Calculated properties

At the DFT-HSE06 level, O$_{12}$Ti$_3$W$_2$ [Pbcn] shows a calculated band gap of 3.8 eV.

At the DFT-HSE06 level, KIn5Se8 [C2/m] shows a calculated band gap of 1.4 eV.

According to DFT-PBEsol, TaMn [Pm-3m] has a calculated band gap of 0.0 eV.

Measurements on TlInSe2 (I4/mcm) find a band gap of 1.22 eV (single crystal, 300 K, indirect). At the DFT-HSE06 level, tetragonal TlInSe2 [I4/mcm] shows a calculated band gap of 0.1 eV.

According to B3LYP, Ca3Zr4V(AsO4)8 [Fmm2] has a calculated band gap of 2.3 eV.

According to G0W0 with spin-orbit coupling, LiGaPo2 [I-42d] has a calculated band gap of 0.9 eV.

At the DFT-HSE06 level, CdP$_2$Sr$_2$ [Cmc2$_1$] shows a calculated band gap of 1.7 eV.

According to DFT-HSE06, HgZn3Te4 [Pmn21] has a calculated band gap of 1.6 eV.

At the DFT-HSE06 level, F$_{13}$Hf$_2$Na$_5$ [C2/m] shows a calculated band gap of 9.0 eV.

At the HSE06+D3 level, Br$_2$Mg$_2$Te [R-3m] shows a calculated band gap of 2.2 eV.

According to an optimally tuned hybrid with spin-orbit coupling, N$_3$SrW [P1] has a calculated band gap of 1.8 eV.

At the DFT-HSE06 level, AlHS$_2$ [Cmc2$_1$] shows a calculated band gap of 2.8 eV.

Experiment gives Ca2CdTeO6 (P21/c) a band gap of 3.9 eV (powder, diffuse reflectance). At the DFT-HSE06 level, Ca2CdTeO6 [P21/c] shows a calculated band gap of 3.8 eV.

According to DFT-HSE06, Zn3BeTe4 [P-43m] has a calculated band gap of 2.7 eV.

At the G0W0 with spin-orbit coupling level, F$_6$SbTe$_2$ [P-1] shows a calculated band gap of 2.3 eV.

At the DFT-HSE06 level, BrClF$_2$Pb$_2$ [P4mm] shows a calculated band gap of 4.0 eV.

According to G0W0 with spin-orbit coupling, Ba$_2$HgI$_6$ [P2$_1$/c] has a calculated band gap of 3.2 eV.

According to DFT-HSE06, CGa$_3$N$_3$Si [P3m1] has a calculated band gap of 3.5 eV.

According to DFT-HSE06, HgMgS$_4$Zn$_2$ [I-4] has a calculated band gap of 2.6 eV.

According to DFT-r2SCAN, SbTi$_8$ [R-3] has a calculated band gap of 0.0 eV.

At the DD-r2SCANH with spin-orbit coupling level, BF$_8$Sb [Cmcm] shows a calculated band gap of 11.4 eV.

According to DFT-HSE06, Ca$_2$Se$_4$Sn [Pnma] has a calculated band gap of 2.7 eV.

According to r2SCANh, S$_{32}$SnTi$_{15}$ [R-3m] has a calculated band gap of 0.4 eV.

At the DFT-r2SCAN level, FeSn$_2$ [I4/mcm] shows a calculated band gap of 0.0 eV.